{"formula": "monoclinic RhSiP3", "sg": "P21", "xc": "DFT-r2SCAN", "net spin moment [μB/atom]": 0.00}
{"formula": "tetragonal Ba2Se2S", "sg": "I41md", "xc": "perturbation theory for the dielectric response (r2SCAN)", "optical dielectric constant entering the Fröhlich polaron model": 5.79}
{"formula": "delafossite CuScO2", "sg": "R-3m", "xc": "DFT-r2SCAN", "calculated Eg^dir [eV]": 2.47, "experiment": "optical gap 3.88 eV (3-layer polytype, powder, UV-vis absorption spectra)"}
{"formula": "tetragonal BaCu2As2", "sg": "I4/mmm", "xc": "r2SCAN+rVV10", "mean atomic volume [Å³ per atom]": 20.4}
{"formula": "monoclinic AuReO4", "sg": "C2/c", "xc": "DFT-r2SCAN", "ρ_calc [g cm⁻³]": 6.62, "energy relative to the most stable decomposition products [meV/atom]": 79, "E_coh per atom [eV per atom]": 4.89}
{"formula": "monoclinic Sb2Te2Se", "sg": "Cm", "xc": "HSE06 with spin-orbit coupling", "energy gap Eg from the HSE06 hybrid functional with spin–orbit interaction [eV]": 0.40, "HSE06 spin-splitting energy ΔE at the VBM [meV]": 38, "CB-edge spin splitting Δc from HSE06 [meV]": 1, "HSE06 Rashba coefficient αR at the CBM [eV Å]": 0.07, "HSE06 single-axis weight of the spin polarisation at the bottom of the conduction band [%]": 85, "overall proportion of CBM spin polarization along one axis from HSE06 [%]": 85, "experiment": "Sb2Te2Se (alloy, R-3m): band gap 0.42 eV (98 K, FTIR)"}
{"formula": "orthorhombic CsP2", "sg": "Cmcm", "xc": "r2SCAN+rVV10", "net spin moment [μB/atom]": 0.00}
{"formula": "orthorhombic CdHSI", "sg": "Pmn21", "xc": "r2SCAN, for one domain at 0 K", "magnitude of the longitudinal piezoelectric coefficient d33 along c [pC/N]": 27.8}
{"formula": "monoclinic Rb2TlLu3O6", "sg": "C2/m", "xc": "DFT-r2SCAN", "formation enthalpy [eV per atom]": -2.81}
{"formula": "rhombohedral NaC4N3", "sg": "R-3c", "xc": "DFT-r2SCAN", "high-frequency dielectric constant": 2.66, "frequency of the lowest-lying optic mode at the zone centre [cm⁻¹]": 91, "frequency of the highest optical mode at the Γ point (LO–TO splitting included) [cm⁻¹]": 2283}
{"formula": "orthorhombic ThGeTe4", "sg": "Cmc21", "xc": "HSE06+D3", "calculated Eg^dir [eV]": 1.09, "ρ_calc [g cm⁻³]": 7.32, "energy relative to the most stable decomposition products [meV/atom]": 43}
{"formula": "orthorhombic LiMoIr6", "sg": "Pmm2", "xc": "DFT-r2SCAN", "mean atomic volume [Å³ per atom]": 14.1}